DFT results

We ran GLLB-SC on Br5 Cl1 Cs2 Li4 [I-42m] (applied [100]–[001] shear of +3.6%) and found that its theoretical smallest direct gap is 8.328 eV.
When Ba1 O4 Pb3 [I4mm] (under uniaxial strain of +1.5% in the [100] direction) is calculated with MN15, the theoretical smallest direct gap is 4.433 eV.
When ordered Sr$_{0.5}$Ca$_{0.5}$ZrN$_2$ [P4mm] (lattice parameters set to SrCaTi$_2$N$_4$ values) is calculated with DFT (PBEsol), the theoretical smallest direct gap is 0.981 eV.
We ran HSE06 hybrid DFT on strontium hexafluorotitanate (SrTiF$_6$) [Fm-3m] and found that its theoretical smallest direct gap is 7.158 eV.
When ordered Cd$_{0.6}$Zn$_{0.4}$S [R3m] is calculated with DSH, the theoretical smallest direct gap is 2.791 eV.
When Ag2 Cd1 Ge1 S2 Se2 [Fmm2] (lattice parameters set to Ag$_2$CdSiS$_2$Se$_2$ values) is calculated with r2SCANh, the theoretical smallest direct gap is 1.158 eV.
Experimentally, unstrained ZnS (sphalerite, F-43m) has a band gap of 3.54 eV (298 K). We ran r2SCAN+D3(BJ)-ATM on zinc(II) sulfide (ZnS) [R3m] (biaxially strained by +1.5% in the (0001) plane) and found that its theoretical smallest direct gap is 2.662 eV.
When Cd1 K2 S3 Se1 Sn1 [Cm] is calculated with r2SCAN+D3(BJ), the theoretical smallest direct gap is 1.880 eV.
We ran PBEsol+D3 on As2 Bi1 Ca3 H3 Zn3 [R3] and found that its theoretical smallest direct gap is 1.282 eV.
When P1 Ru1 Se1 [P2$_1$/c] is calculated with N12-SX, the theoretical smallest direct gap is 1.596 eV.
When ordered GaSe$_{0.5}$S$_{0.5}$ [P3m1] (under uniaxial strain of +1% in the [1-100] direction) is calculated with HSE06+D3(BJ), the theoretical smallest direct gap is 2.103 eV, the energy relative to the unstrained cell is 0.725 meV/atom and the uniaxial stress, positive in tension is 1.046 GPa.
Measurements on Cu2ZnSiS4 (wurtz-stannite, Pmn21) at ambient pressure find a smallest direct gap of 3.48 eV (single crystal, E parallel to c, extrapolated to 0 K, piezoreflectance). When Cu2ZnSiS4 [Pmn21] (at 10 GPa) is calculated with r2SCAN meta-GGA, the theoretical smallest direct gap is 2.218 eV.
When In2GaAl3Sb6 [P-4m2] is calculated with M06-2X, the theoretical smallest direct gap is 3.336 eV.
We ran PBEsol+D3(BJ) on ordered GaP$_{0.2}$Sb$_{0.8}$ [Imm2] (remark: doubtful: the gap is so narrow that the bands may be crossed or inverted) and found that its theoretical smallest direct gap is 0.017 eV.
When BaAcGaO4 [I4mm] is calculated with HISS+SOC, the theoretical smallest direct gap is 5.147 eV.
We ran Hartree-Fock on ordered YIn$_{1.5}$Ga$_{1.5}$N$_4$ [P3m1] and found that its theoretical smallest direct gap is 8.249 eV.
We ran HSE06 hybrid DFT on magnesium selenate (MgSeO$_4$) [Cmcm] and found that its theoretical smallest direct gap is 5.424 eV.
When wurtzite lanthanum nitride is calculated with GW (G₀W₀@HSE06), the theoretical smallest direct gap is 2.523 eV.
We ran r2SCAN meta-GGA on Al5 C3 N1 [P6$_3$mc] (biaxially strained by -3% in the (10-10) plane) and found that its theoretical smallest direct gap is 1.638 eV.
We ran DFT (PBEsol) on F1 H3 K2 Mg1 [Immm] (biaxially strained by +1% in the (001) plane) and found that its theoretical smallest direct gap is 3.761 eV.
We ran OFR2 on Mg1 O4 Y2 [Fd-3m] and found that its theoretical smallest direct gap is 3.958 eV.
Experimentally, unstrained SnS2 (P-3m1) has a smallest direct gap of 2.88 eV (optical measurement). We ran HISS+SOC on 4H-SnS2 [P63mc] (+2.25% shear strain between [1-100] and [11-20]) and found that its theoretical smallest direct gap is 2.819 eV.
Measurements on Ga0.25Al0.75As (alloy, F-43m) find a smallest direct gap of 2.42 eV (300 K, Schottky barrier photoresponse). We ran HSE06 hybrid DFT on GaAl3As4 [P3m1] and found that its theoretical smallest direct gap is 1.902 eV.
We ran HSE06 hybrid DFT on Sc6InN7 [R-3] and found that its theoretical smallest direct gap is 2.579 eV.
We ran HSE06+D3 on Cl2 Ga1 I1 [P-1] and found that its theoretical smallest direct gap is 4.548 eV.
When Ag2 K2 S4 Th1 [C2/m] is calculated with MS1, the theoretical smallest direct gap is 1.886 eV.
Experiment gives HfSe2 (P-3m1) a smallest direct gap of 2.02 eV (1T, reflectivity). We ran DD-PBE0 on 1T-HfSe2 [P-3m1] and found that its theoretical smallest direct gap is 2.049 eV.
We ran r2SCAN+D3(BJ) on AlBiSe [P21/m] and found that its theoretical smallest direct gap is 1.000 eV.
When Sr4MgTe5 [R-3m] is calculated with HSE06 hybrid DFT, the theoretical smallest direct gap is 2.918 eV and the hole mass (harmonic mean over directions) is 0.408 m_e.
When TlHBr [Immm] is calculated with HSE06 hybrid DFT, the theoretical smallest direct gap is 3.457 eV and the hole mass (harmonic mean over directions) is 0.530 m_e.
We ran TASK on S2 Sc2 Se1 [Immm] (under uniaxial strain of +2% in the [001] direction) and found that its theoretical smallest direct gap is 2.446 eV.
When NaAlNH [P63mc] is calculated with DFT-LDA, the theoretical smallest direct gap is 3.617 eV.